DFT results

r2SCAN+D4 gives AgInGa4TeS3Se4 in Cm, No. 8 an E_f of -0.65 eV/atom.
DFT-HSE06 predicts that CsH2SI in Pmma (remark: doubtful: it relaxed to a cell whose proportions differ from the given one's by over 8%) has a calculated lowest direct bandgap of 4.801 eV and a direction-averaged hole mass mh (harmonic mean) of 1.969 m_0.
DFT-HSE06 predicts that BaMgZnGa2 in I-4m2, No. 119 (+1% uniaxial deformation along [110]) has an average volume per atom of 24.3 Å³ per atom.
MS-PBEl gives Ta5Hg in P4/mmm an average volume per atom of 18.3 Å³ per atom.
DFT-r2SCAN gives Sr2Pd in I4/mmm, No. 139 (remark: without LO-TO splitting) a top zone-centre optical mode of 135 cm⁻¹.
DFT-HSE06 gives Mg3GeO in Pm-3m, No. 221 an isotropic shear modulus μ (Hill approximation) of 67.95 GPa, a polycrystalline Young's modulus (Hill) of 161.3 GPa, a C11 of 176.4 GPa, a C12 of 40.79 GPa, a C44 of 68.06 GPa and a ν_VRH of 0.187.
In experiments on unstrained In6WO12 (R-3), the volume is 12.19 Å³/atom (diffraction). PET-OMAD-S+D3(BJ) (machine-learned potential) gives In6WO12 in R-3, No. 148 (+1.5% biaxial strain parallel to (0001)) an average volume per atom of 12.4 Å³ per atom.
DFT-PBEsol gives Ni5Al in Cmmm, No. 65 (-3% uniaxial deformation along [001]) an average volume per atom of 10.6 Å³ per atom.
DFT-r2SCAN gives GaAl2As3 in Cmc2_1, No. 36 an average volume per atom of 22.8 Å³ per atom.
In experiments on unstrained SnS (Pnma), the band gap is 1.1 eV. GW (G0W0 from HSE06) predicts that herzenbergite (SnS) ((100)-plane biaxial strain: +3%, cell clamped out of plane) (remark: doubtful: the result may owe much to the strain of another method's geometry) has a calculated band gap of 1.95 eV.
DFT-PBEsol gives PbSn4SeTe4 in I4/mmm, No. 139 a B0 of 48 GPa.
DFT-PBEsol gives LaZnAl in Imm2, No. 44 (-2% biaxial strain parallel to (001)) a N(E) within ~0.2 eV of EF of 0.581 states/eV per atom, a strain energy of 6.677 meV per atom and an average in-plane stress (σxx + σyy)/2 (tensile > 0) of -2.322 GPa.
r2SCAN+D3(BJ)-ATM predicts that In3Al2Sb2As3 in R3m, No. 160 (+2% uniaxial deformation along [1-100]) has a strain energy of 2.712 meV per atom and a stress along the uniaxial loading direction (positive for tension) of 1.558 GPa.
r2SCAN+rVV10 gives Pb5SnTe6 in C2/m, No. 12 a calculated band gap of 0.71 eV.
DFT-r2SCAN gives TaTiSi2 in Amm2, No. 38 an electron-phonon coupling constant λ of 0.489 and a mean free path of electrons at room temperature of 5.147 nm.
SCAN+rVV10 predicts that HgBe3S2Se2 in Pmm2, No. 25 (-0.8% biaxial strain parallel to (001)) has a calculated band gap of 1.75 eV.